[MS0] Ru3Co2Cu (P3m1): net spin moment = 0.63 Bohr magnetons per atom
[LAK] Cr2Co2SiGe (P-6m2), superlattice period 1 + 1: net spin moment = 1.08 Bohr magnetons per atom
[HSE06 hybrid DFT] Ni8N (Fm-3m): net spin moment = 0.57 Bohr magnetons per atom
[HSE06+D3(BJ)] NbVSe4 (R3m), superlattice period 1 + 1: net spin moment = 0.26 Bohr magnetons per atom
[PBEsol+SOC] MnCu4ZnAl2 (P4/mmm): net spin moment = 0.39 Bohr magnetons per atom
[HSEsol] FeCl2, sheet: net spin moment = 1.33 Bohr magnetons per atom
[HISS] MnFeIr4Co2 (Pmmm), superlattice period 1 + 1: net spin moment = 1.30 Bohr magnetons per atom
[HISS] MnCu4ZnInGa (P4/mmm), 1 + 1 superlattice: net spin moment = 0.54 Bohr magnetons per atom
[DFT (PBEsol)] HfFeIr2Co2Al2 (P-4m2): net spin moment = 0.70 Bohr magnetons per atom
[DFT (PBEsol)] MnCoFe2 (P4/mmm), superlattice period 2 + 2: net spin moment = 1.88 Bohr magnetons per atom
[HSE12] MnCrB2 (I-4m2), superlattice period 1 + 1: net spin moment = 0.88 Bohr magnetons per atom
[r2SCAN+rVV10] MnPtSe2S2 (P21/m), superlattice period 2 + 2: net spin moment = 0.50 Bohr magnetons per atom
[MGGAC] Fe4Al3Si (P4/mmm): net spin moment = 0.22 Bohr magnetons per atom
[r2SCAN meta-GGA] TiFe2Ga (P4/mmm) (remark: doubtful: it relaxed to a cell whose proportions differ from the given one's by over 8%): net spin moment = 0.73 Bohr magnetons per atom
[r2SCAN meta-GGA] Ta3FeNi (Cmmm), superlattice period 1 + 1: net spin moment = 0.38 Bohr magnetons per atom
[r2SCAN meta-GGA] GdTaO4 (P2/c): net spin moment = 1.17 Bohr magnetons per atom [experiment: GdTaO4 (C2/c): saturation moment per atom = 1.147 μB (powder, saturating magnetisation at 2 K and 9 T)]